Calculated properties

Formula & Symmetry & Theory & Result & measured \\
\hline
ordered In$_{0.5}$Ga$_{0.5}$Sb & P3m1 & PET-OMat-S (machine-learned potential) & elastic modulus C$_{44}$ 17.76 GPa; ν (Hill average) 0.273; theoretical Vickers hardness (H$_v$, empirical model) 3.164 GPa; polycrystalline longitudinal sound velocity 3.549 km/s; polycrystalline shear wave velocity 1.983 km/s; θ$_D$^el 204.2 K & - \\
TaTiCrC & P$\bar{3}$m1 & PET-OMat-S (machine-learned potential) & elastic modulus C$_{44}$ 38.65 GPa; ν (Hill average) 0.370; polycrystalline longitudinal sound velocity 5.530 km/s; polycrystalline shear wave velocity 2.513 km/s; θ$_D$^el 354.2 K & - \\
wurtzite InN & P63mc & PBEsol & elastic modulus C$_{44}$ 47.53 GPa; ν (Hill average) 0.325; theoretical Vickers hardness (H$_v$, empirical model) 8.105 GPa; polycrystalline longitudinal sound velocity 5.472 km/s; polycrystalline shear wave velocity 2.789 km/s; θ$_D$^el 373.1 K & Knoop hardness 1140 kgf/mm² (wurtzite), Debye temperature 660 K (298 K); InN (P63mc): C44 55 GPa (film, grazing-incidence inelastic x-ray scattering) \\
TlAlSb$_2$ & P$\bar{4}$m2 & r2SCAN & elastic modulus C$_{44}$ 30.36 GPa; ν (Hill average) 0.276; polycrystalline longitudinal sound velocity 3.565 km/s; polycrystalline shear wave velocity 1.982 km/s; θ$_D$^el 204.5 K & - \\